Q: What does HSE06 hybrid DFT give for beta-pyrochlore CsO6Os2?
A: The Os spin magnetic moment ms is 1.05 Bohr magnetons.

Q: What does DFT (PBEsol) give for I2Mo [Cmce, #64]?
A: The Mo spin magnetic moment ms is 0.00 Bohr magnetons.

Measurements on SnTe (Fm-3m) find a C44 of 9.69 GPa (298 K).
Q: What does r²SCAN+rVV10 give for rock-salt SnTe?
A: The elastic tensor component C33 is 137 GPa, the elastic tensor component C44 is 18.1 GPa and the elastic tensor component C66 is 18.1 GPa.

As measured, Cu2S3Sn (Cc) has a formation enthalpy of -263.8 kJ/mol (powder, measured enthalpy of 2CuS + SnS reaction).
Task: estimate the DFT (PBE) result for mohite (Cu2S3Sn).
Answer: formation energy per atom -0.3 eV per atom

Experimentally, NNaO2 (Imm2) has a volume of 13.00 Å³/atom (30 K, diffraction).
Task: estimate the PBE0 result for ferroelectric NNaO2.
Answer: average volume per atom 14 Å^3/atom

Q: What does optB88-vdW give for P12PrRu4 [Im-3, #204]?
A: The formation energy per atom is -0.7 eV per atom.

Experimentally, NSc (Fm-3m) has a = 4.509 Å (diffraction).
Q: What does revPBE+D3 give for B1 NSc?
A: The unit cell dimension a is 4.457 angstrom.

In experiments on AlC2Ti3 (P63/mmc), the highest zone-centre phonon is 663.2 cm⁻¹ (Raman scattering).
Q: What does PET-OMat, harmonic, on a structure that the potential relaxed and DFT didn't give for α-AlC2Ti3 (remark: without LO-TO splitting)?
A: The top zone-centre optical mode is 655 cm^-1.

Q: What does DFT (PBE) give for cubic BaO3Zr?
A: The elastic tensor component C33 is 291 GPa, the elastic tensor component C44 is 83.6 GPa and the elastic tensor component C66 is 83.6 GPa.

Task: estimate the r²SCAN+rVV10 result for AlGeNa [P4/nmm, #129].
Answer: formation energy per atom -0.3 eV per atom

Experiment gives Ni2Si (Pnma) a volume of 10.92 Å³/atom (diffraction).
Q: What does DFT-LDA give for Ni2Si [Pnma, #62]?
A: The average volume per atom is 10 Å^3/atom.

Experiment gives EuS (Fm-3m) a refractive index of 2.43 (at 589 nm).
Task: estimate the B3LYP result for rock-salt EuS [Fm-3m] (remark: of the electrons alone, at long wavelengths).
Answer: refractive index (RI) 2.37 and birefringence Δn 0.000

Q: What does BLYP give for Ti2SnC MAX phase [P63/mmc]?
A: The average volume per atom is 16 Å^3/atom.

Task: estimate the r²SCAN+D3 result for scheelite-type BaMoO4 (remark: the highest polar mode's).
Answer: νTO(Γ) 817 cm^-1

Task: estimate the r²SCAN+rVV10, corrected for spin-orbit coupling result for orthorhombic BiO4Ta.
Answer: formation energy per atom -2.4 eV per atom

In the lab, CdS (P63mc) shows a shear modulus of 15 GPa (hexagonal, 293 K, polycrystal average from single-crystal data), a Young's modulus of 45 GPa, a Poisson's ratio of 0.364 (isotropic average of measured elastic constants), a C11 of 86.5 GPa (greenockite, single crystal, 298 K), a C12 of 50.4 GPa (wurtzite) and a C13 of 48 GPa (greenockite, single crystal).
Q: What does optB86b-vdW give for wurtzite CdS [P63mc]?
A: The isotropic shear modulus is 15.4 GPa, the Young's modulus (isotropic average) is 42.3 GPa, the Poisson's ratio of a randomly oriented polycrystal is 0.378, the elastic tensor component C11 is 79.5 GPa, the elastic tensor component C12 is 50.4 GPa and the elastic tensor component C13 is 43.1 GPa.